DFT results

SevenNet-l3i5 (machine-learned potential) gives ordered In0.5Al0.5As (space group No. 164) a volume of 22 Å^3/atom.

MEAM (force field) gives L10 NiPd (space group No. 123) a volume of 13 Å^3/atom.

SevenNet-l3i5 (machine-learned potential) gives Sr2MgN2 (space group No. 139) a volume of 20 Å^3/atom.

r2SCAN predicts that LiNbO3 (space group C2/c) has a volume of 12 Å^3/atom. When LiNbO3 (R3c) is measured, the volume is 10.62 Å³/atom (293 K, diffraction).